InSn (space group P6_3/mmc), (11-20)-plane biaxial strain: -0.5% by PBE+D3 (remark: doubtful) -> density of states within about 0.2 eV of the Fermi level 0.553 states/eV per atom, mean Fermi velocity 10.73 10⁵ m/s
RuPd (space group Pm-3m) by revTPSS -> density of states within about 0.2 eV of the Fermi level 1.075 states/eV per atom, mean Fermi velocity 4.887 10⁵ m/s
HfNbMoS6, sheet by PBEsol -> density of states within about 0.2 eV of the Fermi level 0.556 states/eV per atom
Ga4N2PAs (space group P3m1), +1.5% axial strain in the [0001] direction by PW91 -> density of states within about 0.2 eV of the Fermi level 0.081 states/eV per atom
YMn2Sb2 (space group P-3m1) by PBE -> density of states within about 0.2 eV of the Fermi level 0.631 states/eV per atom, largest spin moment on one atom 3.350 μB
CdPd2 (space group Fd-3m) by r2SCAN (remark: doubtful) -> density of states within about 0.2 eV of the Fermi level 0.558 states/eV per atom
WP (space group P-6m2), at the lattice parameters of NbP by PW91 -> density of states within about 0.2 eV of the Fermi level 0.453 states/eV per atom, mean Fermi velocity 5.956 10⁵ m/s
RhCu (space group Cmmm), at 6 gigapascals by revTPSS -> density of states within about 0.2 eV of the Fermi level 1.217 states/eV per atom, mean Fermi velocity 3.570 10⁵ m/s
TiSeTe, 2D form, at the lattice parameters of HfSeTe by PBEsol (remark: doubtful) -> density of states within about 0.2 eV of the Fermi level 0.278 states/eV per atom
Nb4CN3 (space group Cmmm) by LDA -> density of states within about 0.2 eV of the Fermi level 0.408 states/eV per atom
Co2AgAu (space group P-6m2), +2.25% uniaxial strain along [1-100], other dimensions held by r2SCAN -> density of states within about 0.2 eV of the Fermi level 0.650 states/eV per atom, spin polarisation near the Fermi level -57.08 %, largest spin moment on one atom 2.058 μB
tetrataenite (NiFe), +0.8% axial strain in the [001] direction by PBE -> density of states within about 0.2 eV of the Fermi level 0.641 states/eV per atom, mean Fermi velocity 4.687 10⁵ m/s, spin polarisation near the Fermi level -43.25 %, largest spin moment on one atom 2.637 μB, energy relative to the unstrained cell 0.362 meV/atom, uniaxial stress, positive in tension 1.517 GPa; vs experiment: unstrained Fe0.5Ni0.5 (alloy, Fm-3m): ordered moment = 2.6 μB (for Fe, neutron diffraction and magnetometry)
AlPt (space group P2_13), at the lattice parameters of MgPt by LAK (remark: doubtful) -> density of states within about 0.2 eV of the Fermi level 0.197 states/eV per atom
CuFe (space group P-6m2), -1% biaxial strain in the (10-10) plane by PBEsol -> density of states within about 0.2 eV of the Fermi level 0.783 states/eV per atom, mean Fermi velocity 3.833 10⁵ m/s, spin polarisation near the Fermi level -32.13 %, largest spin moment on one atom 2.262 μB, energy relative to the unstrained cell 1.242 meV/atom, mean in-plane stress, positive in tension -1.961 GPa; vs experiment: unstrained Fe0.5Cu0.5 (alloy, Fm-3m): ordered moment = 2.35 μB (for Fe, low-temperature saturation magnetization)
Ti5RuAlC3 (space group R3m), +3% axial strain in the [0001] direction by r2SCAN -> density of states within about 0.2 eV of the Fermi level 0.447 states/eV per atom, energy relative to the unstrained cell 10.46 meV/atom, uniaxial stress, positive in tension 8.604 GPa
SnReS2Se2 (space group P3m1), +0.5% biaxial strain in the (0001) plane by rev-vdW-DF2 -> density of states within about 0.2 eV of the Fermi level 0.506 states/eV per atom, energy relative to the unstrained cell 0.492 meV/atom, mean in-plane stress, positive in tension 0.839 GPa
Au (space group Fm-3m) by PBE (remark: doubtful) -> density of states within about 0.2 eV of the Fermi level 0.291 states/eV per atom
Fe2Ni2N (space group P4/mmm), (001)-plane biaxial strain: +2.4% by PBEsol -> density of states within about 0.2 eV of the Fermi level 0.923 states/eV per atom, spin polarisation near the Fermi level -63.95 %, largest spin moment on one atom 3.092 μB
Ti4CN3 (space group C2/m) by LDA -> density of states within about 0.2 eV of the Fermi level 0.351 states/eV per atom
Ti3Nb2N5 (space group Immm), (001) biaxial strain, ε_∥ = +2%, ε_⊥ = 0 by PBEsol -> density of states within about 0.2 eV of the Fermi level 0.472 states/eV per atom, mean in-plane stress, positive in tension 13.19 GPa
TaNbCN (space group Pm), +3% uniaxial strain along [100], other dimensions held by LAK -> density of states within about 0.2 eV of the Fermi level 0.474 states/eV per atom
TiNbAl4 (space group F222) by LDA -> density of states within about 0.2 eV of the Fermi level 1.128 states/eV per atom, largest spin moment on one atom 0.000 μB
D022 NbPd3 (space group I4/mmm) by PBE -> density of states within about 0.2 eV of the Fermi level 0.494 states/eV per atom, mean Fermi velocity 4.424 10⁵ m/s
AgInBi (space group Imm2), -1% axial strain in the [010] direction by PBE -> density of states within about 0.2 eV of the Fermi level 0.440 states/eV per atom, mean Fermi velocity 9.215 10⁵ m/s
L10 FePt (space group P4/mmm) by PBEsol -> density of states within about 0.2 eV of the Fermi level 0.647 states/eV per atom, mean Fermi velocity 5.147 10⁵ m/s, spin polarisation near the Fermi level -34.86 %, shear modulus (Hill average) 110.3 GPa, Young's modulus (Hill average) 285.9 GPa, elastic constant C11 445.4 GPa
Ti2VTa2C5 (space group R-3m) by PBEsol -> density of states within about 0.2 eV of the Fermi level 0.342 states/eV per atom
Fe2CoNi (space group P2/m), +2% uniaxial strain along [010] by PBEsol -> density of states within about 0.2 eV of the Fermi level 0.964 states/eV per atom, mean Fermi velocity 2.709 10⁵ m/s, spin polarisation near the Fermi level -60.97 %, largest spin moment on one atom 2.513 μB, energy relative to the unstrained cell 1.742 meV/atom, uniaxial stress, positive in tension 3.145 GPa
PrNi2Si2 (space group I4/mmm) by PBE (remark: doubtful) -> density of states within about 0.2 eV of the Fermi level 1.383 states/eV per atom, spin polarisation near the Fermi level 47.60 %
HfTiNbN3 (space group I4mm) by PBEsol -> density of states within about 0.2 eV of the Fermi level 0.367 states/eV per atom
ordered Ta0.5Nb0.5Mo3 (space group P4/mmm), at the lattice parameters of TaNbCo6 by PBEsol -> density of states within about 0.2 eV of the Fermi level 0.821 states/eV per atom
CoPd2Pt (space group Cm), at the lattice parameters of CoPd2Ni by PBE -> density of states within about 0.2 eV of the Fermi level 1.051 states/eV per atom, mean Fermi velocity 3.138 10⁵ m/s, spin polarisation near the Fermi level -48.26 %, largest spin moment on one atom 2.000 μB
HfSnSe2Te2, sheet, +1% uniaxial strain in its plane, at right angles to a shortest lattice vector by PBEsol -> density of states within about 0.2 eV of the Fermi level 0.262 states/eV per atom, energy relative to the unstrained cell 0.829 meV/atom, uniaxial stress, positive in tension 0.524 N/m